Calculated properties

rhombohedral Rh2Pt3Cu2 (R3m), at 4 GPa; rMS-RPBEl; density of states within about 0.2 eV of the Fermi level: 1.200 states/eV per atom
orthorhombic Y4CuAuZn2 (Pmm2), on the lattice of Y4CdAuZn2; DFT (PBEsol); density of states within about 0.2 eV of the Fermi level: 0.781 states/eV per atom
tetragonal FeCo2Al (P4/mmm), on the lattice of FeCo2Sn; rMS-RPBEl; density of states within about 0.2 eV of the Fermi level: 0.419 states/eV per atom; mean Fermi velocity: 3.439 10⁵ m/s; spin polarisation near the Fermi level: -1.48 %; largest spin moment on one atom: 2.894 μB; vs experiment: CoFe0.5Al0.5 (Pm-3m): ordered moment 2.68 μB (film, 10 nm, for Fe, 300 K, XMCD sum rules)
monoclinic Ti4Mo3 (C2/m), +1.5% biaxial strain in the (100) plane; r2SCAN meta-GGA (remark: doubtful: the average over energy may be far from the value at the Fermi level itself, and can even change the other way); density of states within about 0.2 eV of the Fermi level: 1.258 states/eV per atom
tetragonal Ag5Li3 (P4/mmm), at 12 GPa; LAK; density of states within about 0.2 eV of the Fermi level: 0.294 states/eV per atom
TiNi4Ag (F-43m), at 10 GPa; r2SCAN meta-GGA; density of states within about 0.2 eV of the Fermi level: 0.598 states/eV per atom
orthorhombic CaLaGaSn (Amm2); DFT (PBEsol); density of states within about 0.2 eV of the Fermi level: 0.552 states/eV per atom; mean Fermi velocity: 3.042 10⁵ m/s; shear modulus (Hill average): 29.48 GPa; Young's modulus (Hill average): 74.29 GPa; Poisson's ratio (Hill average): 0.260; longitudinal speed of sound in a polycrystal: 4.112 km/s
cubic Au7Si (Fm-3m); AM05; density of states within about 0.2 eV of the Fermi level: 0.293 states/eV per atom
tetragonal LaBi (P4/mmm), at 4.5 GPa; TM; density of states within about 0.2 eV of the Fermi level: 0.483 states/eV per atom
orthorhombic MoCo2B4 (Immm); LAK; density of states within about 0.2 eV of the Fermi level: 0.250 states/eV per atom
Sc4BiTeSeS (P2/m); DFT (PBEsol); density of states within about 0.2 eV of the Fermi level: 0.480 states/eV per atom
In2B3N4As (Imm2), +4.5% biaxial strain in the (001) plane; DFT-LDA (remark: doubtful: the k-mesh, or the interpolation on it, may be too coarse); density of states within about 0.2 eV of the Fermi level: 0.243 states/eV per atom
tetragonal Mg4Au3Sb (I4/mmm); HSE12s; density of states within about 0.2 eV of the Fermi level: 0.216 states/eV per atom
monoclinic CGeSi3 (C2/m), at 8 GPa; r2SCAN meta-GGA; density of states within about 0.2 eV of the Fermi level: 0.113 states/eV per atom
2H-NbSe2 (P63/mmc), +2% uniaxial strain along [11-20]; vdW-DF3-opt1; density of states within about 0.2 eV of the Fermi level: 0.970 states/eV per atom; energy relative to the unstrained cell: 3.062 meV/atom; uniaxial stress, positive in tension: 2.298 GPa
tetragonal Ti2Zr2O (P4/mmm); DFT (PBEsol); density of states within about 0.2 eV of the Fermi level: 1.097 states/eV per atom; shear modulus (Hill average): 70.47 GPa; Young's modulus (Hill average): 182.5 GPa; elastic constant C11: 251.6 GPa; elastic constant C12: 85.51 GPa; elastic constant C13: 105.7 GPa
tetragonal TiAgPtAl (I-4m2); r2SCAN+rVV10; density of states within about 0.2 eV of the Fermi level: 0.386 states/eV per atom; mean Fermi velocity: 2.900 10⁵ m/s
hexagonal ordered TiP0.5Sb0.5 (P6_3/mmc), -2% uniaxial strain along [11-20]; LDA+SOC; density of states within about 0.2 eV of the Fermi level: 0.347 states/eV per atom; energy relative to the unstrained cell: 3.489 meV/atom; uniaxial stress, positive in tension: -3.137 GPa
hexagonal Pd2Si (P6_3/mmc), on the lattice of Co2Si; DFT (PBEsol); density of states within about 0.2 eV of the Fermi level: 0.314 states/eV per atom
VZnGa2 (I-4m2), +1.2% uniaxial strain along [001]; vdW-DF3-opt2; density of states within about 0.2 eV of the Fermi level: 0.478 states/eV per atom; mean Fermi velocity: 3.766 10⁵ m/s; energy relative to the unstrained cell: 1.221 meV/atom; uniaxial stress, positive in tension: 2.284 GPa
tetragonal CdInN (P4/nmm); DFT-LDA; density of states within about 0.2 eV of the Fermi level: 0.168 states/eV per atom
tetragonal Rh4CuAl5 (P4/mmm); DFT (PBEsol); density of states within about 0.2 eV of the Fermi level: 0.245 states/eV per atom
La2Ni4Sb2CN (C2/m), +1.5% uniaxial strain along [010], other dimensions held; r2SCAN+SOC; density of states within about 0.2 eV of the Fermi level: 0.685 states/eV per atom
tetragonal Ga5N2P2Sb (I-4m2); HSE06 hybrid DFT (remark: doubtful); density of states within about 0.2 eV of the Fermi level: 0.087 states/eV per atom
tetragonal Co2NiPd (P4/nmm); r2SCAN meta-GGA; density of states within about 0.2 eV of the Fermi level: 0.768 states/eV per atom; spin polarisation near the Fermi level: -63.63 %; largest spin moment on one atom: 2.106 μB; orbital moment of the most magnetic element: 0.096 μB
tetragonal Sc2AgGa2 (P4/mbm); SCAN; density of states within about 0.2 eV of the Fermi level: 0.595 states/eV per atom
tetragonal Hf3ScBi2 (P-4m2); DFT-LDA; density of states within about 0.2 eV of the Fermi level: 0.978 states/eV per atom
Sr2MnReO6 (Fm-3m); LAK (remark: doubtful); density of states within about 0.2 eV of the Fermi level: 0.466 states/eV per atom; spin polarisation near the Fermi level: -27.39 %; largest spin moment on one atom: 3.931 μB
tetragonal Ag2TcFCl5 (I4mm); DFT (PBEsol); density of states within about 0.2 eV of the Fermi level: 0.917 states/eV per atom
monoclinic InGa2AlP2N2 (P2), +2% uniaxial strain along [010]; r2SCAN meta-GGA; density of states within about 0.2 eV of the Fermi level: 0.061 states/eV per atom; energy relative to the unstrained cell: 2.114 meV/atom; uniaxial stress, positive in tension: 2.063 GPa
hexagonal W2In2C (P6_3/mmc); r2SCAN meta-GGA; density of states within about 0.2 eV of the Fermi level: 0.457 states/eV per atom
monoclinic SrNiP6 (C2/m); SOGGA; density of states within about 0.2 eV of the Fermi level: 0.109 states/eV per atom